Computed values

NaGeSb (space group P63mc), -1% biaxial strain in the (0001) plane by HSE06 => calculated min. direct gap 1.247 eV, ΔE vs. the undeformed cell 1.528 meV atom⁻¹, average in-plane stress (tensile positive) -0.899 GPa
Sc4SSe3Te2 (space group R3m), on the lattice of In4SSe3Te2 by HSE06+D3(BJ) => calculated min. direct gap 2.039 eV
trigonal MgHg$_{2}$Zn$_{3}$S$_{6}$ (space group P3m1) by evGW0@r2SCAN => calculated min. direct gap 1.939 eV
orthorhombic Sr$_{2}$Bi$_{2}$O$_{7}$ (space group Imma), -0.5% equibiaxial strain in (010) by M08-SO => calculated min. direct gap 4.352 eV
monoclinic Ga$_{2}$Al$_{2}$Te$_{5}$Se (space group Cm) by HSE06+D3(BJ) => calculated min. direct gap 1.304 eV
trigonal CaAl$_{2}$C$_{2}$ (space group P$\bar{3}$m1) by PBEsol => calculated min. direct gap 1.839 eV
orthorhombic InAl$_{3}$P$_{2}$SbAs (space group Amm2), under an applied pressure of 1.5 GPa by mBJ => calculated min. direct gap 0.740 eV
tetragonal TiO$_{2}$ (space group I4/m), with the lattice vectors of GeO$_{2}$ by HSE06 => calculated min. direct gap 4.602 eV; vs experimental value: unstrained TiO2 (anatase, I41/amd): smallest direct gap = 3.98 eV (experiment quoted from earlier work)
monoclinic SnGe$_{3}$S$_{4}$ (space group Pm), -1.2% equibiaxial strain in (001) by GW (G0W0@HSE06) => calculated min. direct gap 1.659 eV; vs experimental value: Ge0.75Sn0.25S (Pnma): smallest direct gap = 1.43 eV (nanostructure, diffuse reflectance)
trigonal RbIrTe$_{2}$ (space group P$\bar{3}$m1) by MS2 => calculated min. direct gap 1.321 eV
YAgZrS4 (space group Imma) by r²SCAN => calculated min. direct gap 0.895 eV
GaAl4As5 (space group I-4m2) by r2SCAN0 => calculated min. direct gap 2.984 eV
rhombohedral Mg$_{2}$Pb$_{2}$SnS$_{5}$ (space group R3m), under an applied pressure of 3 GPa by r2SCANh => calculated min. direct gap 1.378 eV
rhombohedral Bi$_{2}$PbSnO$_{6}$ (space group R$\bar{3}$) by BLYP => calculated min. direct gap 1.628 eV
GaSb, +1.2% equibiaxial strain in (111) by sX-LDA => calculated min. direct gap 0.202 eV; vs experimental value: unstrained GaSb (ZnS type, F-43m): band gap = 0.7 eV (298 K)
tetragonal SnC (space group P4$_{2}$/mnm), +1% axial strain along [001] at fixed cross-section by HSE06 (remark: doubtful: the pseudopotential, basis or grid may have caused an error) => calculated min. direct gap 2.456 eV
tetragonal Ba$_{2}$Sr$_{2}$P$_{2}$O (space group I4/mmm) by r²SCAN => calculated min. direct gap 0.933 eV
monoclinic PbGe$_{2}$Te$_{3}$ (space group Cm), -2% equibiaxial strain in (001) by DD-r2SCANH => calculated min. direct gap 1.123 eV
cubic Sr$_{2}$FeH$_{6}$ (space group Fm$\bar{3}$m) by GW (G0W0@PBE) => calculated min. direct gap 2.498 eV
Zn3S2Te (space group I-4m2), -1.5% uniaxial strain along [001], other dimensions held by HSE06 => calculated min. direct gap 2.277 eV
rhombohedral AgNO$_{3}$ (space group R$\bar{3}$c) by HSE06 => calculated min. direct gap 3.876 eV
monoclinic Cd$_{3}$Zn$_{2}$STe$_{4}$ (space group Cm), -2.4% equibiaxial strain in (010) by HSE06 => calculated min. direct gap 1.713 eV, ΔE vs. the undeformed cell 9.091 meV atom⁻¹, average in-plane stress (tensile positive) -1.997 GPa
monoclinic K$_{2}$TlInBr$_{4}$ (space group P2/m) by HISS+SOC => calculated min. direct gap 3.702 eV
monoclinic Ge$_{2}$TiF$_{8}$ (space group C2/m) by HSE06 => calculated min. direct gap 3.838 eV
vacancy-ordered double perovskite Cs$_{2}$TeBr$_{6}$ by HSE06 => calculated min. direct gap 2.909 eV
tetragonal Ga$_{5}$P$_{4}$Sb (space group I$\bar{4}$) by PBEsol0 => calculated min. direct gap 2.805 eV
monoclinic Ca$_{2}$SnI$_{6}$ (space group C2/m) by DD-r2SCANH => calculated min. direct gap 3.978 eV
Mg2SSe (space group R-3m), -1% biaxial strain in the (0001) plane by evGW0@r2SCAN => calculated min. direct gap 4.485 eV
monoclinic Y$_{4}$Te$_{3}$S$_{4}$ (space group C2/m) by HISS => calculated min. direct gap 2.405 eV
monoclinic ZrMo$_{2}$O$_{8}$ (space group C2/m) by r2SCAN+D3(BJ) => calculated min. direct gap 3.514 eV
monoclinic CsHF (space group C2/m), uniaxially strained by -0.75% along [100] by r²SCAN => calculated min. direct gap 6.211 eV
monoclinic Hf$_{2}$S$_{3}$Se (space group Pm), (100)-plane biaxial strain: -2.25%, cell clamped out of plane by CAM-B3LYP => calculated min. direct gap 4.013 eV